{"compound": "cubic AlSb(110) surface", "system": "13.2 Å thin film", "experiment": "bulk AlSb (F-43m): smallest direct gap = 2.22 eV", "method": "SCAN", "calculated min. direct gap [eV]": 1.462}
{"compound": "orthorhombic GaAlN₂(100) surface", "space_group": "Pmn2₁", "system": "6.3 Å thin film", "method": "LDA", "calculated min. direct gap [eV]": 2.192}
{"compound": "CaF2", "space_group": "Fm-3m", "system": "(111) surface, 9.6 Å film", "experiment": "bulk CaF2 (fluorite, Fm-3m): smallest direct gap = 11.7 eV (single crystal, Γ15-Γ1 interband transition, above exciton peak, reflection spectra)", "method": "HSE06@PBE", "calculated min. direct gap [eV]": 8.861}
{"compound": "In2NP", "space_group": "P3m1", "system": "(11-20) surface, 5.8 Å film", "method": "PBE", "calculated min. direct gap [eV]": 0.629}
{"compound": "Pb3CdTe4", "space_group": "C2/m", "system": "(100) surface, 21.9 Å film", "method": "HSE06@PBE", "calculated min. direct gap [eV]": 1.113}
{"compound": "In2AlP3", "space_group": "Imm2", "system": "(010) surface, 6.1 Å film", "method": "HSE06@PBE", "calculated min. direct gap [eV]": 1.668}
{"compound": "HPbOBr", "space_group": "Pnma", "method": "HSE06@PBE", "calculated min. direct gap [eV]": 4.095}
{"compound": "trigonal CdZn₂S₂Se(112̄0) surface", "space_group": "P3m1", "system": "7.9 Å thin film", "method": "PBE+D3(BJ)", "calculated min. direct gap [eV]": 1.908}